Computed values

Calculations on PbHfS3 in Pm-3m with PET-OMAD-S (machine-learned potential) yield an atomic volume of 24 Å³/atom. When PbHfS3 (Pnma) is measured, the volume is 23.40 Å³/atom (diffraction). With DFT (LDA), we obtain for the lithium chromium niobium oxide LiCrNbO4 in #74 an atomic volume of 10 Å³/atom. With DFT-PBEsol, we obtain for wurtzite GaP in P63mc an atomic volume of 20 Å³/atom. When GaP (F-43m) is measured, the volume is 20.24 Å³/atom (diffraction). With DFT-PBE, we obtain for GaAlPSb in #25 an atomic volume of 25 Å³/atom. Calculations on the lead germanide PbGe7 in #25 with DFT-PBEsol yield an atomic volume of 25 Å³/atom. With GFN1-xTB (tight binding), we obtain for SiSn in #225 an atomic volume of 20 Å³/atom. With MACE-MPA-0+D3(BJ) (machine-learned potential), we obtain for InB2P3 in #146 (ε_biax = +1% in the (11-20) plane) an atomic volume of 16 Å³/atom. Calculations on Mg2Pt in P6222 (+2% biaxial strain in the (10-10) plane) with DFT-PBEsol yield an atomic volume of 19 Å³/atom. Calculations on Ge2S3Se in #156 with SevenNet-l3i5+D3(BJ) (machine-learned potential) yield an atomic volume of 20 Å³/atom. With MACE-MPA-0 (machine-learned potential), we obtain for the yttrium niobium oxide YNbO4 in #119 (uniaxial strain ε = -1% along [110]) an atomic volume of 15 Å³/atom. When unstrained YNbO4 (C2/c) is measured, the volume is 12.36 Å³/atom (diffraction). With PET-OMAD-S (machine-learned potential), we obtain for the aluminum nitride AlN (uniaxial strain ε = +1.6% along [11-20]) an atomic volume of 11 Å³/atom. Experimentally, unstrained AlN (P63mc) has a volume of 10.43 Å³/atom (diffraction). With rVV10, we obtain for AlB5N5P in P3m1 an atomic volume of 10 Å³/atom. Calculations on 3R-NbS2 in R3m with PBE+D3(BJ) yield an atomic volume of 18 Å³/atom. Calculations on intermetallic NbTaCo2 in #123 with SevenNet-0 (machine-learned potential) yield an atomic volume of 15 Å³/atom. Calculations on EuTiO3 in I4/mcm (+2.4% biaxial strain in the (001) plane) with DFT-r2SCAN yield an atomic volume of 12 Å³/atom. Experiment gives unstrained EuTiO3 (Pm-3m) a volume of 11.91 Å³/atom (diffraction). Calculations on Sn2HfGeP4 in #8 with DFT-r2SCAN yield an atomic volume of 26 Å³/atom. With CHGNet 0.3.0 (machine-learned potential), we obtain for the magnesium beryllium arsenide MgBe2As2 in #164 an atomic volume of 16 Å³/atom. With DFT-PBEsol, we obtain for Sn2GeSiTe8 in P-42m an atomic volume of 31 Å³/atom. With DFT-r2SCAN, we obtain for the zirconium tungsten molybdenum nitride ZrWMo2N4 in #10 an atomic volume of 11 Å³/atom. Calculations on SnSiGe8C2 in Cm (-1.6% biaxial strain in the (010) plane) with PET-MAD-S 1.6 (machine-learned potential) yield an atomic volume of 19 Å³/atom. With GFN1-xTB (tight binding), we obtain for zincblende BeSe an atomic volume of 17 Å³/atom. With SCAN, we obtain for GaBP2 in P-4m2 an atomic volume of 16 Å³/atom. Calculations on the mercury lead selenide HgPbSe2 in #156 with MACE-MPA-0 (machine-learned potential) yield an atomic volume of 36 Å³/atom. Calculations on Cr2Mn3Fe in Amm2 with DFT-PBE yield an atomic volume of 11 Å³/atom.